Formula  Space group  Functional  Remark  Result  observed
NiMgCa₃  C2/m  DFT-r2SCAN  -  orbital-resolved DOS at EF for Ca 3d (eV⁻¹ per Ca atom) 0.60; orbital-resolved DOS at EF for Ni 3d (eV⁻¹ per Ni atom) 0.69  -
Ca3Zn2Sn7  P2/m  DFT-r2SCAN  -  Zn–Sn nearest-neighbor distance 2.57 Å; Ca–Sn nearest-neighbor distance 3.31 Å  -
Ir₂PtTe₆  C2/m  r²SCAN+rVV10  -  reflectance (λ = 450 nm) 54 %; reflectance (λ = 550 nm) 49 %; reflectance (λ = 633 nm) 47 %; reflectance (λ = 650 nm) 47 %  -
LaNiIn6  P4/mmm  DFT-r2SCAN  -  V/N 24.3 Å³/atom  -
PuNaRb₂Cl₆  P2₁/c  r²SCAN+rVV10  -  energy separation to the next valence band of the same spin 0.00 eV; absolute energy difference between the majority- and minority-spin VBMs 2.64 eV  -
ZnMo₃Ti₄  Pmmm  DFT-r2SCAN  -  C11 236 GPa; C12 120 GPa; C13 142 GPa; C22 213 GPa; C23 122 GPa; C33 232 GPa  -
AgNa₄Br₅  R-3m  r²SCAN+rVV10  -  average Bader volume per Na atom 9.4 Å³; average Bader volume per Ag atom 20.1 Å³; average Bader volume per Br atom 38.8 Å³  -
InTiZr₂  P4/mmm  DFT-r2SCAN  metallic, and in good metals electrons carry most of the heat  electronic thermal conductivity κe at 300 K estimated using the Wiedemann-Franz law 14 W/m-K; B/G 2.23; P-wave velocity VP 4.74 km s⁻¹; transverse elastic wave velocity vt 2.51 km s⁻¹; vm 2.80 km s⁻¹; θ_Debye 301 K; lower limit of lattice thermal conductivity 0.71 W/m-K  -
Ga₃Fe₂Mn  Cmmm  DFT-r2SCAN  -  orbital-resolved DOS at EF for Mn 3d (eV⁻¹ per Mn atom) 0.51; orbital-resolved DOS at EF for Fe 3d (eV⁻¹ per Fe atom) 0.68; orbital-resolved DOS at EF for Ga 4s (eV⁻¹ per Ga atom) 0.014; orbital-resolved DOS at EF for Ga 4p (eV⁻¹ per Ga atom) 0.17  -
Sn₆AuPd₃  R-3m  DFT-r2SCAN  -  elastic shear modulus 26.6 GPa; Young's modulus E 72.9 GPa; Poisson's ratio 0.37; theoretical density 9.19 g/cc; incompressibility K 92.1 GPa; universal anisotropy index A^U 0.26  -
WSc₃O₇  C222₁  r²SCAN+U  -  W–O nearest-neighbor distance 1.90 Å; Sc–O nearest-neighbor distance 2.07 Å  -
NiFeMn₂N  P4/mmm  DFT-r2SCAN  -  C11 327 GPa; C12 78.4 GPa; C13 90.8 GPa; C33 346 GPa; C44 79.4 GPa; C66 88.1 GPa  -
Al₁₂Ni₆Sr  R-3m  DFT-r2SCAN  -  strontium electric field gradient (Vzz) 0.85 ×10²¹ V/m²; quadrupole asymmetry parameter for strontium 0.00; magnitude of the Sr quadrupole coupling constant 6.23 MHz; Sr NQR frequency ν_NQR (highest line) 1.04 MHz; nickel electric field gradient (Vzz) 0.96 ×10²¹ V/m²; quadrupole asymmetry parameter for nickel 0.72  -
PtHgO₂  R-3m  DFT-r2SCAN  -  reflectance (λ = 450 nm) 23 %; reflectance (λ = 550 nm) 31 %; reflectance (λ = 633 nm) 38 %; reflectance (λ = 650 nm) 40 %  -
Y2IrPtAl4  Amm2  DFT-r2SCAN  -  reflectance (λ = 450 nm) 46 %; reflectance (λ = 550 nm) 53 %; reflectance (λ = 633 nm) 57 %; reflectance (λ = 650 nm) 58 %  -
Ga₂PdLa₂  C2/m  DFT-r2SCAN  -  formation enthalpy -0.81 eV atom⁻¹  -
Cs2PbCd2S4  C2/m  r²SCAN+rVV10  -  effective hole mass parallel to b 0.91 m₀; hole effective mass along the c axis 1.6 m₀; effective mass of holes normal to the (100) plane 3.5 m₀  -
PdRhCo  P3m1  DFT-r2SCAN  -  cobalt site moment 2.26 μ_B; rhodium site moment 0.79 μ_B; palladium site moment 0.36 μ_B  -
Ga₃Ru₄V  I4/mmm  DFT-r2SCAN  -  average Bader volume per V atom 9.1 Å³; average Bader volume per Ru atom 16.3 Å³; average Bader volume per Ga atom 10.9 Å³  -
Fe₅VTa₆  Cmmm  DFT-r2SCAN  -  orbital-resolved DOS at EF for Ta 5d (eV⁻¹ per Ta atom) 0.58; orbital-resolved DOS at EF for V 3d (eV⁻¹ per V atom) 1.19; orbital-resolved DOS at EF for Fe 3d (eV⁻¹ per Fe atom) 0.65  -
GaZn₂Ti₃  Cmmm  DFT-r2SCAN  -  C11 172 GPa; C12 80.9 GPa; C13 98.6 GPa; C22 171 GPa; C23 101 GPa; C33 156 GPa  -
NpIr2Si2  P4/nmm  DFT-r2SCAN  -  plasma frequency ωp 3.22 eV; rms band velocity at the Fermi level 3.66 ×10⁵ m/s; ρλ 18.5 ×10⁻¹⁶ Ω m²; min. plasma freq. 2.10 eV; ħω_p (max) 3.66 eV; resistivity scaling figure of merit ρλ for the best axis 14.8 ×10⁻¹⁶ Ω m²  -
Fe₄V₃  R-3  DFT-r2SCAN  -  plasma frequency ωp 3.59 eV; rms band velocity at the Fermi level 3.02 ×10⁵ m/s; ρλ 12.7 ×10⁻¹⁶ Ω m²; min. plasma freq. 3.45 eV; ħω_p (max) 3.87 eV; resistivity scaling figure of merit ρλ for the best axis 10.8 ×10⁻¹⁶ Ω m²  -
LaN  Pmmn  DFT-r2SCAN  -  V/N 18.7 Å³/atom  LaN (Fm-3m): volume 18.62 Å³/atom (diffraction)
Zr4N3S  P63/mmc  DFT-r2SCAN  -  K0 219 GPa  -
CuNi₄Ge  C2/m  DFT-r2SCAN  -  average Bader volume per Ni atom 10.7 Å³; average Bader volume per Cu atom 10.5 Å³; average Bader volume per Ge atom 12.5 Å³  -
Ru₃Ta₅  Cmmm  DFT-r2SCAN  -  worst-axis ρ0λ 22.7 ×10⁻¹⁶ Ω m²  -
ZnMg₂F₆  Pnnm  DFT-HSE06  -  calculated direct band gap 7.96 eV; calculated fundamental gap including spin–orbit effects 7.89 eV  -
VSrNa₂Cl₆  R3  r²SCAN+U+rVV10  -  net spin moment 0.30 μB/atom  -
La₂₁Fe₈C₁₂Bi₇  Fm-3m  DFT-r2SCAN  -  mean Bader charge on lanthanum atoms 1.44 e; mean Bader charge on iron atoms 0.29 e; mean Bader charge on carbon atoms -1.70 e; mean Bader charge on bismuth atoms -1.76 e  -
CsZnCrTe3  P21/m  r²SCAN+rVV10  -  magnetic transition temperature (MFA) 414 K; Weiss temperature θW 414 K; width of the magnon spectrum 109 meV  -
Sn₄ZnMn  I4/mcm  DFT-r2SCAN  -  highest spin moment in any atom-centred sphere 3.62 μ_B  -